DyAuGe (P63mc): theory against experiment

Lattice constant a
- measured: 4.41 Å (single crystal, 295 K, single-crystal X-ray diffraction)
- measured: 4.411 Å (diffraction)
- calculated, PBEsol: 4.413 Å

Volume
- measured: 20.46 Å³/atom (diffraction)
- calculated, PBEsol: 20.38 Å³/atom
- calculated, r2SCAN: 20.71 Å³/atom
- calculated, MACE-MPA-0 (machine-learned potential): 21.14 Å³/atom

Lattice constant c
- measured: 7.28 Å (single crystal, 295 K, single-crystal X-ray diffraction)
- measured: 7.287 Å (diffraction)
- calculated, PBEsol: 7.248 Å